First-principles data

| Compound | Space group | Case | Method | Remark | Result | experimental value |
|---|---|---|---|---|---|---|
| rhombohedral Pb4S4SeZn | #160 | - | SevenNet-l3i5 (machine-learned potential) | - | lowest optical phonon at the zone centre (negative if imaginary) -37.51 cm⁻¹ | - |
| cubic Li2O (lithium oxide) | #225 | - | LDA | - | lowest optical phonon at the zone centre (negative if imaginary) 481.4 cm⁻¹; mean electronic relative permittivity 2.921; long-wavelength refractive index (mean over directions) 1.709; birefringence (extraordinary less ordinary index) 0.000 | electronic permittivity 2.68 (infrared reflectivity), refractive index 1.644 (at 589 nm, handbook value) |
| SnS2 | R-3m | - | r²SCAN+D3(BJ) | - | lowest optical phonon at the zone centre (negative if imaginary) 22.92 cm⁻¹ | - |
| tetragonal MoTaW6 | #123 | - | MACE-MPA-0 (machine-learned potential) | - | lowest optical phonon at the zone centre (negative if imaginary) 125.8 cm⁻¹ | - |
| hexagonal Ag5Pt | #189 | - | EAM (force field) | - | lowest optical phonon at the zone centre (negative if imaginary) 66.50 cm⁻¹ | - |
| orthorhombic Ge2O8SiSn | #71 | - | r²SCAN | doubtful: two programs disagree under PBEsol | lowest optical phonon at the zone centre (negative if imaginary) 71.07 cm⁻¹ | - |
| Au3Ag2 | Immm | - | SevenNet-0 (machine-learned potential) | - | lowest optical phonon at the zone centre (negative if imaginary) 36.23 cm⁻¹ | - |
| In2O | P63mc | on the lattice of Sc2O | r²SCAN | - | lowest optical phonon at the zone centre (negative if imaginary) 46.56 cm⁻¹ | - |
| Zr2WAu | Fm-3m | - | PET-OMat-S (machine-learned potential) | - | lowest optical phonon at the zone centre (negative if imaginary) 112.3 cm⁻¹ | - |
| Al6P5As | Pmm2 | - | r²SCAN | - | lowest optical phonon at the zone centre (negative if imaginary) 86.35 cm⁻¹; mean lattice thermal conductivity at 300 K 53.18 W/(m K); mean lattice thermal conductivity at 300 K with a single isotope of each element 53.18 W/(m K) | - |
| tetragonal Se4VY | #141 | - | GGA-PBEsol | - | lowest optical phonon at the zone centre (negative if imaginary) -33.96 cm⁻¹ | - |
| NaLa2TaO6 | P21/c | +1% uniaxial strain along [100] | GGA-PBEsol | - | lowest optical phonon at the zone centre (negative if imaginary) 56.93 cm⁻¹; mean electronic relative permittivity 4.563; long-wavelength refractive index (mean over directions) 2.136 | - |
| tetragonal BaPRu2Si | #107 | - | PET-OMat-S (machine-learned potential) | - | lowest optical phonon at the zone centre (negative if imaginary) 85.23 cm⁻¹ | - |
| orthorhombic Ba3OSi | #74 | - | r²SCAN | - | lowest optical phonon at the zone centre (negative if imaginary) 12.53 cm⁻¹ | - |
| tetragonal Hf2InZr | #123 | - | optB88-vdW | - | lowest optical phonon at the zone centre (negative if imaginary) 73.85 cm⁻¹ | - |
| tetragonal Pd6SnTa | #123 | - | MACE-MPA-0 (machine-learned potential) | - | lowest optical phonon at the zone centre (negative if imaginary) 82.47 cm⁻¹ | - |
| orthorhombic F3Li2Rb | #71 | - | HSE | - | lowest optical phonon at the zone centre (negative if imaginary) 99.80 cm⁻¹ | - |
| CaAu2O4 | I41/a | - | r²SCAN | - | lowest optical phonon at the zone centre (negative if imaginary) 106.8 cm⁻¹; mean lattice thermal conductivity at 300 K 11.62 W/(m K); lattice thermal conductivity across the c axis at 300 K 11.13 W/(m K); lattice thermal conductivity along the c axis at 300 K 12.62 W/(m K); mean lattice thermal conductivity at 300 K with a single isotope of each element 11.66 W/(m K) | - |
| trigonal F6HgKLi | #149 | - | HSEsol | - | lowest optical phonon at the zone centre (negative if imaginary) -796.9 cm⁻¹ | - |
| CaLa2Ga3 | P4/mmm | - | HSE | - | lowest optical phonon at the zone centre (negative if imaginary) 58.67 cm⁻¹ | - |
| Cu2Co2PtNi | P4/mmm | +0.5% biaxial strain in the (001) plane | GGA-PBEsol | - | lowest optical phonon at the zone centre (negative if imaginary) 89.62 cm⁻¹ | - |
| orthorhombic ScNbO4 (scandium niobate) | #36 | biaxial ε∥ = +0.8%, (001) plane | PET-MAD-S 1.6 (machine-learned potential) | - | lowest optical phonon at the zone centre (negative if imaginary) -29.23 cm⁻¹ | - |
| rhombohedral CoF6W | #148 | - | r²SCAN | - | lowest optical phonon at the zone centre (negative if imaginary) -181.9 cm⁻¹ | - |
| orthorhombic S2Sc2Te | #71 | - | LDA | - | lowest optical phonon at the zone centre (negative if imaginary) 50.47 cm⁻¹ | - |
| 1T-palladium diselenide | - | pressurized to 15 GPa | HSE | - | lowest optical phonon at the zone centre (negative if imaginary) 113.5 cm⁻¹ | - |
| D022 VAl3 | I4/mmm | +4.5% shear strain between [100] and [001] | PET-OMat-S (machine-learned potential) | - | lowest optical phonon at the zone centre (negative if imaginary) 217.9 cm⁻¹ | - |
| monoclinic AlGeO8Y3 | #8 | - | MACE-MPA-0+D3(BJ) (machine-learned potential) | - | lowest optical phonon at the zone centre (negative if imaginary) -125.8 cm⁻¹ | - |
| triclinic Bi2Cs2O5 | #1 | -1.5% axial strain in the [100] direction | GGA-PBEsol | - | lowest optical phonon at the zone centre (negative if imaginary) 37.68 cm⁻¹; mean electronic relative permittivity 4.527; long-wavelength refractive index (mean over directions) 2.128 | - |
| tetragonal Au2CaHf | #123 | - | PET-OMat-S (machine-learned potential) | - | lowest optical phonon at the zone centre (negative if imaginary) 57.53 cm⁻¹ | - |
| monoclinic NbAs2 (niobium diarsenide) | #12 | biaxial ε∥ = +1%, (001) plane | PET-OMat-S+D3(BJ) (machine-learned potential) | - | lowest optical phonon at the zone centre (negative if imaginary) 123.9 cm⁻¹ | - |
| monoclinic LiTaF6 (lithium hexafluorotantalate) | #12 | - | GGA-PBEsol | - | lowest optical phonon at the zone centre (negative if imaginary) 16.01 cm⁻¹; mean electronic relative permittivity 2.065; long-wavelength refractive index (mean over directions) 1.437 | - |
| orthorhombic ISeY | #59 | biaxial ε∥ = -1%, (001) plane | optB88-vdW | - | lowest optical phonon at the zone centre (negative if imaginary) 40.50 cm⁻¹ | - |